formula & space group & case & theory & remark & result & measured \\
\hline
L12 Co$_3$Ti & - & - & PBE & - & mass density 7.985 g/cm3; ⟨d$_{NN}$⟩ 2.547 Å; length of lattice vector a 3.602 Å; ⟨d$_{NN}$⟩ (Ti site, 12-fold coordination) 2.547 Å & a = 3.612 Å (295 K) \\
AsGa$_3$P$_2$ & P3m1 & using the In$_3$P$_2$As cell parameters & LDA & doubtful & stiffness matrix element C44 32.98 GPa; Hill-averaged Poisson ratio 0.002; longitudinal sound speed in the polycrystalline material 4.280 km/s; speed of sound (shear waves, polycrystal) 3.024 km/s; elastic-constant Debye temperature T$_D$ 330.4 K & - \\
rhombohedral Bi$_2$Te$_3$ & R$\bar{3}$m & - & r2SCAN & - & V/N 33.8 Å³/atom & volume 33.87 Å³/atom (diffraction) \\
zinc-blende BeSe & F-43m & - & LDA & - & calculated bandgap energy 2.50 eV & band gap 4.3 eV (adamantine, 300 K) \\
cubic Cl$_6$K$_2$Te & - & at 4 GPa & PBE & - & hole conductivity effective mass (directional harmonic mean) 1.516 m0 & - \\
C$_3$Cr$_2$Nb$_2$Si & P3m1 & - & PBEsol & doubtful: it includes the strain energy of another functional's geometry & E$_f$ -0.26 eV per atom & - \\
ZrGeSiO6 & P2 & - & MACE-MPA-0 (machine-learned potential) & without LO-TO splitting & maximum zone-center phonon frequency (no LO-TO splitting) 979 cm⁻¹ & - \\
FeMn$_2$Pt & Pmmm & - & PBE & not the ground state & magnetization M 0.00 μ_B/atom & - \\
ordered Si$_{0.125}$Ge$_{0.875}$ & Pmm2 & (001) in-plane biaxial strain of +0.5% & GFN1-xTB (tight binding) & - & V/N 24.2 Å³/atom & - \\
PtTe$_2$ & P$\bar{3}$m1 & - & LDA & without LO-TO splitting & maximum zone-center phonon frequency (no LO-TO splitting) 172 cm⁻¹ & - \\
N$_2$TeTh$_2$ & I4/mmm & - & r2SCAN & without LO-TO splitting & maximum zone-center phonon frequency (no LO-TO splitting) 537 cm⁻¹ & - \\
ordered MgS$_{0.5}$Se$_{0.5}$ & P$\bar{4}$m2 & - & RPBE & - & G$_H$ 19.62 GPa; Hill-averaged Young's modulus 51.72 GPa; stiffness matrix element C11 79.75 GPa; stiffness matrix element C12 23.98 GPa; stiffness matrix element C13 39.41 GPa & - \\
ordered Ta$_{1.5}$Nb$_{0.5}$C & Cm & - & SCAN & - & near-Fermi-level density of states (DOS, window half-width ≈ 0.4 eV) 0.280 states/eV per atom & - \\
CuCd4As3 & P-6m2 & at 0.5 GPa & PBEsol & - & V/N 21.0 Å³/atom & - \\
double perovskite barium iron molybdate & Fm-3m & - & MACE-MPA-0 (machine-learned potential) & - & V/N 13.8 Å³/atom & volume 13.13 Å³/atom (diffraction) \\
SnPbSSe & Pm & -1.5% uniaxial strain along [010] & GW (G₀W₀@PBEsol) & - & calculated E$_g$ (direct) 1.018 eV & - \\
GeNiSi & F$\bar{4}$3m & - & PBEsol & - & near-Fermi-level density of states (DOS, window half-width ≈ 0.2 eV) 0.327 states/eV per atom; Fermi-surface average of v$_F$ 7.558 10⁵ m/s & - \\
Cd$_5$HgSe$_6$ & P3m1 & - & Stillinger-Weber (force field) & - & lowest zone-center optical phonon frequency (negative if imaginary) 30.67 cm⁻¹ & - \\
ordered GaAs$_{0.75}$P$_{0.25}$ & P$\bar{4}$3m & - & HSE03 & - & calculated bandgap energy 1.54 eV & GaAs0.75P0.25 (alloy, F-43m): band gap 1.72 eV (film, photoluminescence) \\
Na3F2Cl & C2/m & - & PBEsol & - & speed of sound (shear waves, polycrystal) 2.431 km/s; elastic-constant Debye temperature T$_D$ 323.6 K & - \\
H$_3$NO$_6$Sr$_2$ & P$\bar{6}$2m & - & PBEsol & - & V/N 11.0 Å³/atom & volume 11.20 Å³/atom (293 K, diffraction) \\
Cs$_2$I$_6$PbSn & Pmc2$_1$ & (001) in-plane biaxial strain of +1.5% & PET-OMAD-S+D3(BJ) (machine-learned potential) & - & strain energy per atom 1.227 meV atom⁻¹; mean in-plane stress σ$_∥$ (positive = tensile) 0.329 GPa & - \\
Ag$_2$HgO$_4$Ti & P$\bar{3}$m1 & - & MACE-MPA-0 (machine-learned potential) & - & lowest zone-center optical phonon frequency (negative if imaginary) 15.19 cm⁻¹ & - \\
rhombohedral Br$_3$Cr & - & -1.5% equibiaxial strain in (0001), other strain components zero & rev-vdW-DF2 & - & electron effective mass 1.57 m0 & - \\
Al$_2$As$_3$Ga & Imm2 & - & LDA & - & V/N 22.4 Å³/atom & - \\
Hf2NiCu & Amm2 & +0.5% biaxial strain in the (001) plane & SevenNet-0 (machine-learned potential) & - & strain energy per atom 0.210 meV atom⁻¹; mean in-plane stress σ$_∥$ (positive = tensile) 0.436 GPa & - \\
BGaP$_2$ & P$\bar{6}$m2 & - & rVV10 & without LO-TO splitting & maximum zone-center phonon frequency (no LO-TO splitting) 585 cm⁻¹ & - \\
N$_3$Ta$_5$W & Cm & -3% equibiaxial strain in (100), other strain components zero & r2SCAN & - & near-Fermi-level density of states (DOS, window half-width ≈ 0.2 eV) 0.382 states/eV per atom; strain energy per atom 58.59 meV atom⁻¹; mean in-plane stress σ$_∥$ (positive = tensile) -25.48 GPa & - \\
AsGa$_6$P$_5$ & P3m1 & +4.5% shear deformation between [0001] and [1$\bar{1}$00] & PET-MAD-S 1.6 (machine-learned potential) & - & strain energy per atom 5.378 meV atom⁻¹; shear stress τ 1.841 GPa & - \\
HfO$_6$Pb$_2$Sn & Amm2 & - & WC & doubtful: it includes the strain energy of another functional's geometry & E$_f$ -2.03 eV per atom & - \\
ordered Sn$_{0.25}$Si$_{0.75}$ & P3m1 & - & HSE06 & - & calculated bandgap energy 0.53 eV & - \\
HfN$_2$Nb & P$\bar{6}$m2 & - & SevenNet-0 (machine-learned potential) & - & stiffness matrix element C44 117.1 GPa; Hill-averaged Poisson ratio 0.352; longitudinal sound speed in the polycrystalline material 6.164 km/s; speed of sound (shear waves, polycrystal) 2.944 km/s; elastic-constant Debye temperature T$_D$ 439.8 K & - \\